Simulation summary

DFT-PBEsol gives hcp In (started as Cmcm) a calculated band gap of 0.00 eV. Measurements on In (I4/mmm) find a band gap of 0 eV (a metal, no gap).

DFT (LDA) gives Ge1 Li1 P1 (P3m1) a calculated band gap of 0.37 eV.

N12 gives Li2 O1 (P4$_2$/mnm) a calculated band gap of 3.52 eV. Experiment gives Li2 O1 (Fm-3m) an optical gap of 6.6 eV (optical absorption).

DFT (LDA) gives Ag1 Cu1 S2 Tl2 (P$\bar{4}$m2) a calculated band gap of 0.30 eV.

DFT-r2SCAN gives Ba1 Ni1 P2 V1 (I$\bar{4}$m2) (+1.6% biaxial strain in the (110) plane, other dimensions held) a calculated band gap of 0.00 eV.

DFT-PBEsol predicts that Ta$_2$GaC MAX phase (P6$_3$/mmc) (-1.2% biaxial strain in the (0001) plane) has a calculated band gap of 0.00 eV.

DFT-HSE06 gives Ag1 Au1 Ge1 Te4 Zn1 (I$\bar{4}$) a calculated band gap of 0.45 eV.

r²SCAN-L predicts that ordered Ir$_3$Si$_{0.5}$Ge$_{0.5}$ (I$\bar{4}$2m) has a calculated band gap of 0.00 eV.

DFT-r2SCAN predicts that Cu1 Mg3 Zn2 (Amm2) has a calculated band gap of 0.00 eV.

HISS+SOC gives LaRhAsO (P4/nmm) a calculated band gap of 0.00 eV.

DFT-HSE06 predicts that Ag1 Ba1 P1 (P$\bar{6}$m2) (-4.5% uniaxial strain along [0001], other dimensions held) has a calculated band gap of 0.79 eV.

DFT-HSE06 predicts that Mo1 Pt1 Ta1 Zn1 (Pmmm) has a calculated band gap of 0.00 eV.

DFT (LDA) gives Sr3Sc2O7 (I4/mmm) a calculated band gap of 0.00 eV.

N12 gives ordered Mg$_{0.75}$Zn$_{0.25}$S$_{0.5}$Te$_{0.5}$ (R3m) a calculated band gap of 1.55 eV.

DFT-PBEsol predicts that Cu1 Ni2 Zr1 (I$\bar{4}$m2) has a calculated band gap of 0.00 eV.

DD-r²SCANH predicts that ordered Cd$_{0.25}$Zn$_{0.75}$S$_{0.5}$Se$_{0.5}$ (R3m) has a calculated band gap of 2.27 eV.

HSE12s predicts that alpha-VIr has a calculated band gap of 0.00 eV.

DFT-HSE06 gives Mg1 Nb2 Ti1 (P4/mmm) (on the lattice of MgZr2Ti) a calculated band gap of 0.00 eV.

PBEsol+D3(BJ) predicts that AlGaSi2O6 (P31m) has a calculated band gap of 4.34 eV.

DFT-HSE06 predicts that Co4 Mo1 Ti5 (P4/mmm) (+1.5% biaxial strain in the (110) plane, other dimensions held) has a calculated band gap of 0.00 eV.

DFT-r2SCAN predicts that ordered Co$_5$Si$_{0.5}$Ge$_{0.5}$ (Imm2) has a calculated band gap of 0.00 eV.

DD-r²SCANH gives Br1 H4 I1 Li1 Na1 O2 (Pm) a calculated band gap of 6.59 eV.

DFT (LDA) gives O1 Rb1 (Immm) a calculated band gap of 1.76 eV.

DFT-HSE06 predicts that WRuIr2 (I-4m2) (on the lattice of WRuNi2) has a calculated band gap of 0.00 eV.

DFT-PBEsol predicts that Pd8TeS (P-4) (-2.4% biaxial strain in the (001) plane, other dimensions held) has a calculated band gap of 0.00 eV.

OFR2 gives Co1 Si1 Y1 (P4/nmm) a calculated band gap of 0.00 eV.

DFT-HSE06 predicts that Bi1 In1 Ni2 Ti2 (I$\bar{4}$2d) has a calculated band gap of 0.53 eV.

evGW0@r²SCAN gives Rb2InBiBr4Cl2 (P1) a calculated band gap of 3.39 eV.

evGW0@r²SCAN predicts that Zn2Si2PAs3 (C2) (+3% biaxial strain in the (001) plane, other dimensions held) has a calculated band gap of 1.74 eV.

DFT-HSE06 predicts that Cu1 Ga1 Mg1 Sr1 (R3m) has a calculated band gap of 0.00 eV.

mBJ gives Cs2Au2HfSe3S (P1) a calculated band gap of 1.73 eV.

DFT-HSE06 gives Ga1 La1 Se2 (P2$_1$) (+2% biaxial strain in the (001) plane) a calculated band gap of 1.11 eV.